| Crystal | Symmetry | Case | expt. | Method | Result |
|---|---|---|---|---|---|
| monoclinic indium pyrosilicate | P2_1/m | +1.5% strain along the [100] axis, no transverse cell relaxation | - | MS0 | calculated smallest valence-to-conduction band gap at the same k-point 3.108 eV |
| rhombohedral MoH3F3 | R3m | - | - | GW (G0W0@PBE) | calculated smallest valence-to-conduction band gap at the same k-point 5.073 eV |
| C4HN5 | P21/c | at 6 GPa | - | rVV10 | calculated smallest valence-to-conduction band gap at the same k-point 3.533 eV |
| rhombohedral In4Al3Sb7 | R3m | ordered R3m structure with 43% unlike-atom pairs | - | LDA | calculated smallest valence-to-conduction band gap at the same k-point 0.169 eV |
| C6N6Te3 | P21/m | on the lattice of C6N6Se3 | - | HSE06+D3(BJ) | calculated smallest valence-to-conduction band gap at the same k-point 0.905 eV |
| monoclinic lithium metagermanate | Cc | - | Li2GeO3 (Cmc21): optical gap = 6.0 eV | r²SCAN0 | calculated smallest valence-to-conduction band gap at the same k-point 6.507 eV |
| rhombohedral Sc2Al3BN6 | R3 | (0001) plane strained biaxially by +3%, remaining dimensions unchanged | - | HSE06 | calculated smallest valence-to-conduction band gap at the same k-point 4.514 eV; orientationally averaged effective hole mass (harmonic average) 1.291 mₑ |
| triclinic C9H6FeO8 | P-1 | - | - | r²SCAN0 | calculated smallest valence-to-conduction band gap at the same k-point 4.680 eV |
| Ba4Sr3MgSn4 | Pm | - | - | HSE06 | calculated smallest valence-to-conduction band gap at the same k-point 0.502 eV |
| rhombohedral PAt3 | R-3 | (0001)-plane biaxial strain: +1.5% | - | r²SCAN+D3(BJ) | calculated smallest valence-to-conduction band gap at the same k-point 1.761 eV |
| monoclinic Rb4Te3Se | Pm | (001)-plane biaxial strain: -1.5% | - | LDA | calculated smallest valence-to-conduction band gap at the same k-point 0.714 eV |
| monoclinic Mg3MoN4 | C2/m | - | - | HSE06 | calculated smallest valence-to-conduction band gap at the same k-point 3.407 eV |
| rhombohedral AgI3 | R-3m | - | - | HSE06 | calculated smallest valence-to-conduction band gap at the same k-point 1.131 eV |
| trigonal MgHg5SeTe5 | P3m1 | - | - | HSE06 | calculated smallest valence-to-conduction band gap at the same k-point 0.204 eV |
| triclinic ZnSc3AsTe4 | P1 | - | - | r²SCANh | calculated smallest valence-to-conduction band gap at the same k-point 2.344 eV |
| orthorhombic HfSnO4 | Cmmm | - | - | HSE06 | calculated smallest valence-to-conduction band gap at the same k-point 4.171 eV; polycrystalline shear modulus in the Voigt-Reuss-Hill approximation 107.0 GPa; polycrystalline Young's modulus (Hill) 276.3 GPa; Hill-averaged Poisson ratio 0.292; aggregate compressional wave velocity V_P 6.672 km s⁻¹; transverse sound velocity v_t of the polycrystalline aggregate 3.618 km s⁻¹ |